DFT results

GaTa3O9 [Pmma] was studied in hybrid DFT (HSE06), where its calculated E_gap equals 4.3 eV. Ag₂SiSe₃ [Cmc2₁, No. 36] was studied in DD-r2SCANH with spin-orbit coupling, where its calculated E_gap equals 1.7 eV. Within r2SCAN+rVV10, CdHg₂I₆ [C2/c, No. 15] is found to have a calculated E_gap of 2.0 eV. Within DD-RSH-CAM with spin-orbit coupling, Cu₃RbS₂ [C2/m, No. 12] is found to have a calculated E_gap of 2.1 eV. SnZn₁₆Si₁₆Sb₃₁ [C2, No. 5] was studied in HSEsol, where its calculated E_gap equals 0.0 eV. TaMn₂Se₆ [C2/m, No. 12] was studied in r2SCAN+rVV10, where its calculated E_gap equals 0.0 eV. Mo₇FeCu₁₆O₃₂ [P1, No. 1] was studied in DFT (r2SCAN), where its calculated E_gap equals 0.1 eV. Within hybrid DFT (HSE06), fergusonite NbHoO₄ (remark: 4f levels left out) is found to have a calculated E_gap of 5.2 eV. In experiments on it, the optical gap is 4.93 eV (from a fit with excitons, not a Tauc plot, at room temperature, by diffuse reflectance, on a powder). Within r2SCAN+D4, fcc Cu is found to have a calculated E_gap of 0.0 eV. In the lab, Cu (Fm-3m) shows a band gap of 0 eV (a metal, no gap). Within DFT (r2SCAN), ordered Sn₀.₅Ge₀.₅O₂ [P4̄2₁m, No. 113] is found to have a calculated E_gap of 1.9 eV. Within hybrid DFT (HSE06), CdHg₂SeS₂ [Cmc2₁, No. 36] is found to have a calculated E_gap of 0.8 eV. Within hybrid DFT (HSE06), Sn₆SiO₈ [P6₃mc, No. 186] is found to have a calculated E_gap of 2.5 eV.